1. Mn3GaVSe8 [R3m, rhombohedral]: PET-OMat-S (machine-learned potential) formation energy -0.55 eV per atom
2. PuI3, sheet: DFT-HSE06 magnetic moment 1.25 μB per atom
3. V3Ga3Al2 [Pmmm, orthorhombic]: DFT-PBEsol (remark: without LO-TO splitting) highest zone-center phonon 348 cm⁻¹
4. benzene [Pbca, orthorhombic], under biaxial strain of +2.25% in the (010) plane: rVV10 hole mass (harmonic mean over directions) 2.313 m_e, energy relative to the unstrained cell 0.348 meV/atom, mean in-plane stress, positive in tension 0.221 GPa
5. Sn2SeTe [Pmn21], +2.4% uniaxial strain along [100], other dimensions held: r2SCANh calculated smallest direct gap 1.314 eV
6. Ru2NiAgAl6 [Amm2, orthorhombic]: DFT-HSE06 calculated band gap 0.00 eV
7. CaBaP2Te3Se3 [P1]: PET-MAD-S 1.6+D3(BJ) (machine-learned potential) lowest optical phonon at the zone centre (negative if imaginary) 51.91 cm⁻¹
8. Mg3MnO4 [Pmmm], +1.6% biaxial strain in the (010) plane, other dimensions held: DFT-PBEsol magnetic moment 0.00 μB per atom
9. NaBrF2 [R-3m, rhombohedral]: DFT-HSE06 lattice constant a 3.788 Å, lattice constant c 17.86 Å, density 3.163 g/cm³, mean distance to the nearest neighbour 2.082 Å, shortest distance from Na to its first shell of neighbours 2.405 Å, longest distance from Na to its first shell of neighbours 2.405 Å
10. UB2C [R-3m, rhombohedral]: DFT-r2SCAN magnetic moment 0.51 μB per atom
11. chrysene (C18H12), under 1 GPa pressure: SCAN+rVV10 calculated band gap 2.50 eV; vs experiment: C18H12 (C2/c) at ambient pressure: optical gap 3.3 eV (20 K, transmission EELS)
12. PdGa5 [I4/mcm, tetragonal], +4.5% [110]/[001] shear strain: PET-OMAD-S (machine-learned potential) energy relative to the unstrained cell 2.221 meV/atom, shear stress 0.920 GPa
13. Sr2Ca2SbBiSe [I4mm, tetragonal]: MS1 (remark: doubtful: it includes the strain energy of another functional's geometry) formation energy -1.23 eV per atom
14. C7H5BrTe2 [P21, monoclinic]: rVV10 volume 14.7 Å³ per atom
15. TiNb2Ru4Al [R3m, rhombohedral], R3m site ordering, fraction of unlike pairs = 25%: DFT-r2SCAN density of states within about 0.4 eV of the Fermi level 0.551 states/eV per atom, energy relative to the R-3m order with 100% unlike pairs 10.76 meV/atom
16. Sc2CuGa3 [P3m1]: r2SCAN+D3(BJ)-ATM calculated band gap 0.00 eV
17. Ba2Au3Pb4As [P-4m2, tetragonal]: r2SCAN+SOC volume 28.8 Å³ per atom
18. Ir4CuPt3 [Fmm2]: DFT-PBEsol density of states within about 0.2 eV of the Fermi level 1.237 states/eV per atom
19. In2PbFeCl6 [R-3, rhombohedral], uniaxial [11-20] strain of -1.6%: DFT-PBEsol spin polarisation near the Fermi level -100 %, largest spin moment on one atom 3.411 μB, energy relative to the unstrained cell 0.319 meV/atom, uniaxial stress, positive in tension -0.257 GPa
20. VW3S2Se6 [P-6m2, hexagonal]: DFT (LDA) magnetic moment 0.05 μB per atom
21. LaCuPb [P63mc], -1.5% biaxial strain in the (10-10) plane: DFT-HSE06 volume 25.1 Å³ per atom
22. stannite-type Cu2CdSnTe4, under uniaxial strain of +3% in the [110] direction, other dimensions fixed: vdW-DF2 energy relative to the unstrained cell 5.037 meV/atom, uniaxial stress, positive in tension 1.556 GPa
23. SbSe2 [C2/m, monoclinic], initial space group C2/m: r2SCAN+D3(BJ) lattice constant a 16.30 Å, lattice constant b 4.055 Å, lattice constant c 12.18 Å, density 5.666 g/cm³, mean distance to the nearest neighbour 2.523 Å, β of the conventional cell 125.5 °
24. LaSn2BiO6 [R-3, rhombohedral], uniaxial [11-20] strain of +1%: PET-OMAD-S (machine-learned potential) volume 16.2 Å³ per atom